compound, symmetry, case, functional, remark, result, experiment
TiSiC2, P3m1, at 6 GPa, DFT (LDA), doubtful, directional harmonic mean hole mass ⟨1/m_h*⟩⁻¹ 1.458 m0, -
Sr2ScNbO6, I4/mmm, -, WC, doubtful, directional harmonic mean hole mass ⟨1/m_h*⟩⁻¹ 1.228 m0, -
SnGe2SiO8, Imm2, -, DFT-PBEsol, -, directional harmonic mean hole mass ⟨1/m_h*⟩⁻¹ 1.300 m0, -
fluorite ceric oxide, -, -, DFT-PBE, -, directional harmonic mean hole mass ⟨1/m_h*⟩⁻¹ 1.362 m0; G_Hill 65.92 GPa; Hill Young's modulus E_H 175.3 GPa; second-order elastic constant C11 324.4 GPa; second-order elastic constant C12 95.58 GPa, "shear modulus 82.7 GPa (cubic fluorite, ceramic, ultrasonic shear sound speed and XRD density), Young's modulus 215 GPa (polycrystal, nanoindentation), C11 403 GPa (Brillouin scattering), C12 105 GPa (fluorite, single crystal, 298 K)"
gallium monosulfide (GaS), -, "nanosheet, constrained to the GaSe lattice", rev-vdW-DF2, doubtful, directional harmonic mean hole mass ⟨1/m_h*⟩⁻¹ 1.760 m0, -
BaPbSn2O6, Amm2, +1% (001) biaxial strain, DFT-r2SCAN, doubtful, directional harmonic mean hole mass ⟨1/m_h*⟩⁻¹ 1.449 m0, -
zirconium(IV) molybdate (ZrMo2O8), -, nanosheet, DFT-PBE, doubtful, directional harmonic mean hole mass ⟨1/m_h*⟩⁻¹ 5.781 m0, -
InGaAl2O6, R3, -, PBE+D3(BJ), -, directional harmonic mean hole mass ⟨1/m_h*⟩⁻¹ 1.792 m0, -
Li2CaGeO4, I-42m, -1% biaxial strain in the (001) plane, PW91, doubtful, directional harmonic mean hole mass ⟨1/m_h*⟩⁻¹ 1.831 m0, -
Ge3Si3N8, P-6, +0.5% biaxial strain in the (0001) plane, DFT-PBEsol, doubtful, directional harmonic mean hole mass ⟨1/m_h*⟩⁻¹ 3.576 m0, -
Al4P2AsSb, Pmm2, at 6 GPa, DFT-PBE, -, directional harmonic mean hole mass ⟨1/m_h*⟩⁻¹ 0.356 m0, -
Al4N3F3, C2, +2% biaxial strain in the (001) plane, DFT-r2SCAN, -, directional harmonic mean hole mass ⟨1/m_h*⟩⁻¹ 2.271 m0; elastic strain energy 7.531 meV per atom; average of the two in-plane principal stresses (tension taken as positive) 6.236 GPa, -
Rb2ZnSeSO6, R-3m, -, DFT-PBE, doubtful, directional harmonic mean hole mass ⟨1/m_h*⟩⁻¹ 7.670 m0, -
lithium aluminum tetrabromide (LiAlBr4), Cmmm, -, DFT (LDA), -, directional harmonic mean hole mass ⟨1/m_h*⟩⁻¹ 0.970 m0, -
zinc-blende GaN, F-43m, -, MS2, -, directional harmonic mean hole mass ⟨1/m_h*⟩⁻¹ 0.306 m0, "GaN (hexagonal, P63mc): hole mass 0.6 m_e (298 K)"
La2BiAlO6, P-6m2, -, AM05, -, directional harmonic mean hole mass ⟨1/m_h*⟩⁻¹ 1.061 m0, -
yttrium orthoniobate (YNbO4), P-4m2, -, DFT-r2SCAN, -, directional harmonic mean hole mass ⟨1/m_h*⟩⁻¹ 1.370 m0, -
InSbSe2Te, R3m, -, PBE+D3(BJ), doubtful, directional harmonic mean hole mass ⟨1/m_h*⟩⁻¹ 0.297 m0, -
scandium orthotantalate (ScTaO4), P-1, -, LAK, doubtful, directional harmonic mean hole mass ⟨1/m_h*⟩⁻¹ 4.066 m0, -
chromium orthoniobate (CrNbO4), Cmcm, -, DFT-r2SCAN, not the ground state; doubtful, directional harmonic mean hole mass ⟨1/m_h*⟩⁻¹ 2.471 m0, -
BaCaTi2O6, P4/mmm, -, DFT-PBEsol, doubtful, directional harmonic mean hole mass ⟨1/m_h*⟩⁻¹ 1.129 m0, -
Ge2Si, Imma, [001]–[100] shear strain: +0.75%, DFT-r2SCAN, -, directional harmonic mean hole mass ⟨1/m_h*⟩⁻¹ 0.128 m0; elastic strain energy 0.260 meV per atom; shear stress 0.543 GPa, -
Mg4As2O9, P-3c1, "-3.6% (0001) biaxial strain, out-of-plane dimension fixed", DFT-PBE, doubtful, directional harmonic mean hole mass ⟨1/m_h*⟩⁻¹ 1.850 m0, -
TiSn2S5Se, P3m1, on the lattice of HfSn2S5Se, DFT-r2SCAN, -, directional harmonic mean hole mass ⟨1/m_h*⟩⁻¹ 0.713 m0, -